Simulation summary

[SevenNet-0+D3(BJ) (machine-learned potential)] SbAsO₄ (P2₁/m), nanosheet, 2L: cleaving energy = 0.5 J m-2
[revPBE] (0001) Mn₃Pt surface (P6₃/mmc), film 4.0 angstroms in thickness (remark: doubtful): electronic density of states near the Fermi level (within about 0.2 eV) = 1.309 states/eV per atom
[GGA-PBE] (110) FeCoB surface (Fmmm), film 5.4 angstroms in thickness: electronic density of states near the Fermi level (within about 0.2 eV) = 0.864 states/eV per atom, spin polarisation of the electronic states near the Fermi level = -49.12 %, highest spin magnetic moment among all atomic sites = 2.755 Bohr magnetons
[GGA-PBE] (110) Hf₂RuNi surface (P4/mmm), film 6.8 angstroms in thickness: electronic density of states near the Fermi level (within about 0.2 eV) = 0.760 states/eV per atom
[GGA-PBE] (111) Ag surface, film 7.2 angstroms in thickness: E_vac − E_F = 4.5 eV; vs lab value: work function 4.6 eV (fcc, (111) face, 300 K, UPS secondary electron cutoff)
[GGA-PBEsol] (111) L12 Fe₃Pt surface (Pm3̄m), film 8.5 angstroms in thickness: electronic density of states near the Fermi level (within about 0.2 eV) = 1.214 states/eV per atom, spin polarisation of the electronic states near the Fermi level = -59.40 %, highest spin magnetic moment among all atomic sites = 2.779 Bohr magnetons
[MACE-MPA-0 (machine-learned potential)] MoW₅ (Cmmm): cell volume per atom = 16 Å³/atom
[GGA-PBEsol] hexagonal close-packed Re, Mo_Re defect, sublattice concentration 1/36: substitution energy = 0.5 eV
[GGA-PBE] (010) HfPdSi surface (Pnma), film 9.7 angstroms in thickness: surface energy per unit area = 2.3 J m-2
[MACE-MPA-0 (machine-learned potential)] (110) RbAuO surface (I4/mmm), film 20.9 angstroms in thickness: surface energy per unit area = 0.2 J m-2
[GGA-PBE] defect chalcopyrite CdIn₂Se₄ (remark: doubtful): average high-frequency dielectric constant = 7.509, polarization-averaged long-wavelength refractive index = 2.740
[r²SCAN+D3(BJ)] (010) AlNbO₄ surface (Pbcn), film 16.9 angstroms in thickness: EA = 4.0 eV
[LDA] CrSiTe3 (R-3): highest spin magnetic moment among all atomic sites = 3.458 Bohr magnetons; vs lab value: ordered moment 2.86 μB (layered rhombohedral, single crystal, for Cr, 2 K, dc magnetization)
[GGA-PBE] (110) half-Heusler NbFeSb surface, film 12.6 angstroms in thickness (remark: doubtful): surface energy per unit area = 1.9 J m-2
[SCAN] SiO2 (C2), N substituting for O (site 5 of 5), 12.5% N: total spin moment m_s of the cell = 1 Bohr magnetons, highest spin magnetic moment among all atomic sites = 0.599 Bohr magnetons
[PBE+D3(BJ)] Mo₃ReS₈ (Pmm2), Se_S defect (site 1 of 4), sublattice concentration 1/16: unit-cell parameter a = 3.142 Å, cell parameter along the b axis = 12.16 Å, c = 5.454 Å, average distance from the dopant site to its 3 nearest neighbors = 2.536 Å, relative change in mean atomic volume = 1.231 %
[GGA-PBEsol] (111) Cu3Au-type VPt₃ surface, film 9.1 angstroms in thickness: electronic density of states near the Fermi level (within about 0.2 eV) = 1.230 states/eV per atom, spin polarisation of the electronic states near the Fermi level = 61.26 %, highest spin magnetic moment among all atomic sites = 1.262 Bohr magnetons
[PBE+D3] Cu₂STe (P4mm), nanosheet, 3L (remark: doubtful): E_vac − E_F = 6.1 eV
[PBE0@PBE] PbCdSSe (R3m), (11-20) surface, 8.5 Å film: computed lowest direct band-gap energy E_dir = 3.329 eV
[PBE+D3(BJ)] (010) monoclinic NaOH surface (P2₁/m), film 6.7 angstroms in thickness (remark: doubtful: it includes the strain energy of another functional's geometry): surface energy per unit area = 0.6 J m-2
[rVV10] fluorite-type CoSi2 (Fm-3m), (111) surface, 15.5 Å film: computed bandgap = 0.0 eV
[SevenNet-l3i5 (machine-learned potential)] monoclinic KO3Cl (P21/m): cell volume per atom = 19 Å³/atom; vs lab value: volume 17.05 Å³/atom (diffraction)
[GGA-PBEsol] TcNi₃ (Pm3̄m): directionally averaged bare plasma frequency = 5.321 eV, direction-averaged resistivity scaling figure of merit (ρ_0λ) = 5.015 10⁻¹⁶ Ω m², mixing energy relative to Tc and Ni in the Fm3̄m structure = 117.8 meV/atom, ν_VRH = 0.331, longitudinal sound velocity v_l (polycrystalline) = 5.953 km s⁻¹, transverse sound velocity v_t of the polycrystalline aggregate = 2.990 km s⁻¹
[WC] LaNiSi₂ (Cmcm): electronic density of states near the Fermi level (within about 0.2 eV) = 0.442 states/eV per atom